Computed values

| Crystal | Symmetry | Case | Functional | Remark | Result | measured |
|---|---|---|---|---|---|---|
| ordered Cd0.5Zn0.5Se | P3m1 | - | HSE06@PBE | - | calculated VBM–CBM gap 1.6 eV | Cd0.5Zn0.5Se (alloy, F-43m): band gap = 2.1 eV (experimental value quoted from Adachi's 2009 compilation) |
| Mg2CdZn3O6 | P3m1 | point defect F_O (site 5 of 6), sublattice concentration 1/18 | GGA-PBE | doubtful | cell spin magnetic moment 0.124 μB; max. atomic spin moment m_s 0.009 μB | - |
| gallium nitride (11-20) surface | R-3m | slab thickness = 9.4 Å | HSE06@PBE | - | calculated VBM–CBM gap 1.4 eV | bulk GaN (2H, P63mc): band gap = 3.4 eV |
| In3Al2GaN6 | P31m | - | DFT-LDA | - | calculated VBM–CBM gap 0.9 eV | - |
| AlGa2B3N6 (0 1 0) surface | Cm | slab thickness = 12.9 Å | DFT-LDA | doubtful: the cells may differ in a second way, such as a distortion that only some of them made, so their differences needn't come from the stated change | EA 3.3 eV | - |
| anatase-type tin dioxide (1 0 0) surface | I41/amd | slab thickness = 8.0 Å | rigid-ion Morse (force field) | - | surface energy γ 1.8 J/m² | - |
| WRuP2 | Pmn21 | - | PET-MAD-S 1.6 (machine-learned potential) | - | incompressibility 182 GPa | - |
| MgMn2Te3 | P-3m1 | Cu substituting for Mn (next to 1 Mg, 1 Mn and 6 Te), 1 in 12 | GGA-PBE | - | a-axis lattice constant 4.158 Å; c 19.83 Å; average bond length at the dopant site (8 nearest neighbors) 2.960 Å; per-atom volume change ΔV/V_0 -0.935 % | - |